DFT results

revPBE predicts that Cs2HgSe2 (Pbam) has a mean atomic volume of 48.2 Å3/atom. In experiments on it, the volume is 39.83 Å³/atom (100 K, diffraction). HSE06+D3 gives ThMn12-type TiBe12 a mean atomic volume of 8.0 Å3/atom. r2SCANh gives Pb2Nb2O3(SeO3)4 (C2/c) a mean atomic volume of 15.6 Å3/atom. In the lab, it shows a volume of 15.45 Å³/atom (293 K, diffraction). DFT (LDA) predicts that CoB (Pnma) has a mean atomic volume of 7.3 Å3/atom. In the lab, it shows a volume of 7.86 Å³/atom (diffraction). optB88-vdW gives Ti3O5(OH)2 (C2/m) a mean atomic volume of 11.7 Å3/atom. As measured, it has a volume of 11.31 Å³/atom (300 K, diffraction). vdW-DF3-opt2 gives chalcopyrite CdSiP2 a mean atomic volume of 21.2 Å3/atom. DFT (LDA) gives L21 Rh2MnGe a mean atomic volume of 13.0 Å3/atom. MS2 gives Li2Mo2O5(SeO3)2 (Pmn21) a mean atomic volume of 13.1 Å3/atom.